Computed values

CuAu4Si (P4/mmm, tetragonal); PET-OMat-S (machine-learned potential) (remark: without LO-TO splitting); highest Γ-point phonon frequency 230 cm-1
AlCu2Ti (Fm-3m, cubic), (001) plane strained biaxially by -1.6%; EAM (force field); cell volume per atom 14.7 Å^3/atom; vs observed: unstrained AlCu2Ti (Fm-3m): volume = 13.66 Å³/atom (diffraction)
InZnAgS3 (Cm, monoclinic), same cell size and shape as AgCdInS3; HISS+SOC; theoretical direct gap Eg,dir 1.953 eV
Ga4GeAs2Se (I-42m, tetragonal); HSE06; cell volume per atom 23.5 Å^3/atom
CaBaO2 (P6_3/mmc, hexagonal); MACE-MPA-0+D3(BJ) (machine-learned potential); G_VRH 48.83 GPa; Young's modulus (Voigt–Reuss–Hill average) 123.1 GPa; elastic modulus C11 143.0 GPa; elastic modulus C12 57.01 GPa; elastic modulus C13 47.67 GPa; elastic modulus C33 184.3 GPa
AlZnAgSc (F-43m, cubic); r2SCAN; density 6.025 g/cc; mean nearest-neighbour (NN) spacing 2.800 angstrom; lattice parameter a 6.466 angstrom; average Ag-site bond length (8 nearest neighbors) 2.800 angstrom
monoclinic HfO2 (P21/c); HSE06; theoretical direct gap Eg,dir 5.700 eV; vs observed: smallest direct gap = 5.61 eV (monoclinic, powder, 300 K, diffuse reflectance)
SrPb4Se2S3 (Immm); r2SCAN; cell volume per atom 28.1 Å^3/atom
Cu2NiSr (R3m, rhombohedral); LAK (remark: doubtful: it includes the strain energy of another functional's geometry); formation energy per atom 0.01 eV/atom
Lu4S2TeSeH4 (C2/m); r2SCAN; lowest optical phonon frequency at Γ (imaginary shown as negative) 80.46 cm-1; direction-averaged optical dielectric constant 8.191; orientationally averaged refractive index in the long-wavelength limit 2.862
AlRuSc2 (Fm-3m, cubic), same cell size and shape as Sc2RuCo; r2SCAN; λe-ph 0.316; electron mean free path at 300 K 7.326 nm
AuCd2Pd (Fmmm, orthorhombic); TM (remark: doubtful: the cell and its end members may not have kept one structure); mixing energy relative to PdAu3 and PdCd3 in the I4/mmm structure -108.4 meV atom⁻¹
Au2InSb (R-3m, rhombohedral); r2SCAN; density of electronic states g(E) within roughly 0.2 eV on either side of the Fermi level 0.433 states/eV per atom; avg. Fermi velocity vF 11.14 10⁵ m/s
PtPdSr2As2 (Pc, monoclinic); r2SCAN; density of electronic states g(E) within roughly 0.4 eV on either side of the Fermi level 0.399 states/eV per atom
Na2RbP (R-3m, rhombohedral); SevenNet-0 (machine-learned potential) (remark: doubtful: it relaxed to a cell whose proportions differ from the given one's by over 8%); bulk modulus K 10 GPa
orthorhombic CdP2, ε_[010] = -0.5%, uniaxial; PBEsol+D3; elastic strain energy 0.105 meV atom⁻¹; σ (uniaxial, tension positive) -0.312 GPa
CdCu2SiS2Te2 (C2, monoclinic); HSE06; average distance d_avg from Te to the 4 nearest atoms 2.642 angstrom
VCu3Se3Te (R3m, rhombohedral); PBEsol; formation energy per atom -0.40 eV/atom
RuMoV2 (Fm-3m, cubic); PET-OMAD-S (machine-learned potential); polycrystalline longitudinal sound velocity 6.490 km s⁻¹; vt (polycrystal) 3.473 km s⁻¹; θD^el 485.1 K
GaAlSe5 (I-4, tetragonal); LDA; G_VRH 25.48 GPa; Young's modulus (Voigt–Reuss–Hill average) 59.58 GPa; max. Γ phonon freq. (computed cell) 375.7 cm-1; mixing energy relative to Ga2Se5 and Al2Se5 in the I4/m structure 0.966 meV atom⁻¹; ν_VRH 0.169; polycrystalline longitudinal sound velocity 3.574 km s⁻¹
GeClBr (C2/m), at 2 GPa; r2SCAN+rVV10; cell volume per atom 25.9 Å^3/atom
orthorhombic CuGeO3, ε_[010] = -0.5%, uniaxial; rVV10 (remark: not the ground state; doubtful: the gap is so narrow that the bands may be crossed or inverted); theoretical electronic band gap 0.08 eV; vs observed: unstrained CuGeO3 (orthorhombic chain germanate, Pmma): band gap = 3.5 eV (optical absorption)
ZnHf2La (P4/mmm, tetragonal); SevenNet-l3i5 (machine-learned potential); bulk modulus K 77 GPa
YSi2 (P6/mmm, hexagonal), ε_[1-100] = +2.4%, uniaxial; PBEsol (remark: doubtful); elastic strain energy -4.074 meV atom⁻¹
AlGa3P2Sb2 (R3m, rhombohedral); LDA; lowest optical phonon frequency at Γ (imaginary shown as negative) 38.99 cm-1
Ba3BrCl5 (Amm2, orthorhombic); HSE06; theoretical electronic band gap 5.60 eV
HfScIn (P4/nmm); r2SCAN (remark: without LO-TO splitting); highest Γ-point phonon frequency 202 cm-1
GaRhFeZr (F-43m, cubic), external pressure of 9 GPa; SCAN; cell volume per atom 13.9 Å^3/atom
LuLaCsF7 (Amm2, orthorhombic); PBEsol; θD^el 249.0 K
CaMg3Sb2N6 (P1); optB86b-vdW; conduction-band effective mass 0.22 m_0
CaNiPt2Al2 (Cmmm); PBEsol; cell volume per atom 16.4 Å^3/atom
Zn2SrCs2Se2S2 (C2/m, monoclinic); evGW0@PBEsol; theoretical electronic band gap 3.57 eV